Calculated properties

Experiment gives Ge (phase not stated) a bulk modulus of 77 GPa (powder, from equation-of-state fit, energy-dispersive X-ray diffraction). DFT-PBEsol gives beta-tin germanium (I41/amd) a bulk modulus B of 80 GPa.

As measured, CdSe (wurtzite, P63mc) at ambient pressure has an electron mass of 0.13 m_e (300 K). DFT-PBEsol predicts that wurtzite cadmium selenide (P = 1 GPa) has an average electron effective mass of 0.06 m0.

Measurements on In0.5Al0.5N (alloy, wurtzite, P63mc) find an optical gap of 2.56 eV (film, sputtered on sapphire, degenerate n-type 10^20-10^21 cm-3, Burstein-Moss shifted). PW91 gives ordered In0.5Al0.5N (R-3m) (+3.38% [1-100]/[0001] shear strain) a calculated Eg of 1.63 eV.

PET-OMAD-S (machine-learned potential) gives purple gold (AuAl2) an isotropic shear modulus μ (Hill approximation) of 36.29 GPa, a modulus of elasticity (Hill average) of 97.29 GPa, a c11 of 133.2 GPa, a c12 of 85.84 GPa, a c44 of 48.33 GPa and an isotropic Poisson ratio (VRH) of 0.340.

DFT (r2SCAN) gives hexagonal nickel monosulfide (P = 15 GPa) (remark: doubtful) an e-ph coupling constant of 0.582.

In experiments on Ti (P63/mmc), the volume is 17.64 Å³/atom (diffraction). DFT-PBEsol predicts that titanium (Fm-3m) has a cell volume per atom of 16.6 Å3/atom.

DFT (r2SCAN) predicts that cristobalite-type BPO4 (I-4) (+1.5% biaxial strain in the (110) plane, other dimensions held) has a strain energy Es of 2.133 meV atom⁻¹ and an average in-plane stress (tensile positive) of 2.849 GPa.

DFT-PBEsol gives barium sulphide (Fm-3m) (cell parameters taken from SrS) an average nearest-neighbor distance of 2.984 Å and an average nearest-neighbor distance at the 6-coordinate Ba site of 2.984 Å.